compound  space group  system  method  remark  result  measured
potassium triborate  P2₁/c  -  PBE0  -  calculated energy gap 7.70 eV  -
Mn₂Al₃Si₃O₁₄H₃  P2₁/m  -  RPBE  -  formation energy -2.14 eV atom⁻¹  -
praseodymium hexaboride  Pm-3m  -  rVV10  4f levels left out  calculated energy gap 0.00 eV  -
chromium gallium carbide  P6₃/mmc  -  r2SCAN+D3  -  average volume per atom 11.7 Å^3/atom  -
aluminum arsenide  -  on the r2SCAN structure  G0W0 from r2SCAN, plus r2SCAN's shift by spin-orbit coupling  -  calculated energy gap 2.36 eV  band gap = 2.23 eV (zincblende, 0 K)
Cu  Fm-3m  -  optB86b-vdW  -  shear modulus (isotropic average) 53.8 GPa; isotropic Young's modulus 144 GPa; aggregate Poisson's ratio 0.341; elastic stiffness coefficient c11 188 GPa; elastic stiffness coefficient c12 132 GPa; elastic stiffness coefficient c13 132 GPa  shear modulus = 46.4 GPa (fcc), Young's modulus = 120 GPa (293 K, soft), Poisson's ratio = 0.343 (rolled), C11 = 168.3 GPa (fcc), C12 = 122.5 GPa (fcc, single crystal, listed beside 0 K calculations)
triclinic copper tungstate  -  on the r2SCAN structure  G0W0 from r2SCAN with spin-orbit coupling  -  calculated energy gap 2.55 eV  band gap = 2.3 eV
L12 FePt3  Pm-3m  -  r2SCAN-L  -  unit cell dimension a 3.910 Å  a = 3.866 Å (X-ray powder diffraction)
KTiO(AsO4)  Pna21  -  r2SCAN0  -  static dielectric constant 15.8  static permittivity = 18
trirutile-type magnesium tantalate  -  -  HSE06  -  average volume per atom 11.4 Å^3/atom  volume = 11.38 Å³/atom (diffraction)
chromia  R-3c  -  MS2  -  bulk modulus K 232 GPa  bulk modulus = 233.9 GPa (α-Al2O3 type (trigonal), single crystal, 293 K, adiabatic, Hill average, ultrasonic pulse)
Cr₅Ge₃  I4/mcm  -  r2SCAN+rVV10  -  formation energy -0.02 eV atom⁻¹  -
wurtzite-derived beryllium silicon nitride  -  -  r2SCAN+rVV10  -  elastic stiffness coefficient c33 546 GPa; elastic stiffness coefficient c44 167 GPa; elastic stiffness coefficient c66 196 GPa  -
Al₂Mn₃Si₃O₁₂ garnet  -  -  MS2  -  shear modulus (isotropic average) 90.8 GPa; isotropic Young's modulus 233 GPa; aggregate Poisson's ratio 0.281; elastic stiffness coefficient c11 302 GPa; elastic stiffness coefficient c12 114 GPa; elastic stiffness coefficient c13 114 GPa  shear modulus = 96.3 GPa (spessartite, garnet, single crystal, 298 K, 95 mol% spessartite), Poisson's ratio = 0.274 (garnet, single crystal, 298 K, Hill average of single-crystal constants, resonance), C11 = 310 GPa (295 K, Brillouin scattering), C12 = 113.5 GPa (spessartite, garnet, single crystal, 298 K, 95 mol% spessartite)
orthorhombic CsPbBr3  Pnma  -  HSEsol  -  formation energy -1.40 eV atom⁻¹  -
LiBH4  Pnma  -  r2SCAN+D4  -  calculated energy gap 7.56 eV  -
HfGeO4  I41/a  -  MS2  -  bulk modulus K 245 GPa  bulk modulus = 242 GPa (high-pressure angle-dispersive powder X-ray diffraction)
Ti₃GeC₂ MAX phase  -  -  LAK  -  magnetization M 0.00 μ_B/atom  -
FeSb₂O₄  P4₂/mbc  -  rVV10  in its own antiferromagnetic order  magnetization M 0.00 μ_B/atom  -
manganese(II) iodide  P-3m1  -  vdW-DF3-opt2  -  average volume per atom 32.4 Å^3/atom  -
chalcopyrite ZnSnP2  I-42d  -  B3LYP  of the electrons alone, at long wavelengths  refraction index 3.17; optical anisotropy Δn 0.0184  -
GdC2  I4/mmm  -  r2SCAN  -  average volume per atom 14.5 Å^3/atom  -
cubic perovskite rubidium cobalt fluoride  -  -  revPBE  of the electrons alone, at long wavelengths  refraction index 1.71; optical anisotropy Δn 0.000  refractive index = 1.511 (at 589 nm)
mercury chromium sulfide  Fd-3m  -  PBE0  -  spin contribution to the Cr magnetic moment 2.86 μ_B  ordered moment = 2.71 μB (for Cr, 4.2 K)
ZnCr2O4  Fd-3m  -  PBE+D3  -  formation energy -1.88 eV atom⁻¹  formation enthalpy = -1554 kJ/mol (298 K)
Mo2N  I41/amd  -  r2SCAN+D3  -  spin contribution to the Mo magnetic moment 0.00 μ_B  -
zinc-blende gallium nitride  F-43m  -  PBE0  -  zone-center TO phonon frequency 551 1/cm  zone-centre TO phonon = 555 cm⁻¹ (zincblende, 298 K, Raman)
cubic nickel oxide  -  -  BEEF-vdW  -  zone-center TO phonon frequency 325 1/cm  zone-centre TO phonon = 401 cm⁻¹ (298 K, infrared absorption)
Pb₃Y₅  P6₃/mcm  -  PBE0  -  formation energy -0.75 eV atom⁻¹  formation enthalpy = -0.672 eV per atom (give or take 0.037, by direct synthesis calorimetry)
alamosite (lead metasilicate)  -  -  B3LYP  -  formation energy -2.36 eV atom⁻¹  formation enthalpy = -273.83 kcal/mol, or -2.3749 eV/atom (alamosite)
Zn3P2S8  P-4n2  -  PBEsol  -  formation energy -0.48 eV atom⁻¹  -
scheelite lithium gadolinium fluoride  -  -  r2SCAN+D4  -  shear modulus (isotropic average) 31.7 GPa; isotropic Young's modulus 84.6 GPa; aggregate Poisson's ratio 0.335; elastic stiffness coefficient c11 118 GPa; elastic stiffness coefficient c12 58.1 GPa; elastic stiffness coefficient c13 66.0 GPa  -